{"formula": "Zr4C5", "sg": "I4/m, No. 87", "xc": "DFT (r2SCAN)", "remark": "without LO-TO splitting", "highest optical phonon frequency at Γ [cm^-1]": 565}
{"formula": "SrCu2O2", "sg": "I41/amd", "case": "+2% uniaxial strain along [001]", "xc": "DFT (r2SCAN)", "volume [Å^3/atom]": 14.6}
{"formula": "TaLaSrBaO6", "sg": "R3, No. 146", "xc": "DFT (r2SCAN)", "ω_max(Γ) of the simulation cell [cm^-1]": 777.5, "mixing energy relative to Ba2LaTaO6 and Sr2LaTaO6 in the R-3 structure [meV atom⁻¹]": 5.725}
{"formula": "L12-ordered CuAu3", "case": "-1% equibiaxial strain in (110)", "expt.": "unstrained CuAu3 (Pm-3m): volume = 15.76 Å³/atom (diffraction)", "xc": "mBEEF", "volume [Å^3/atom]": 15.6}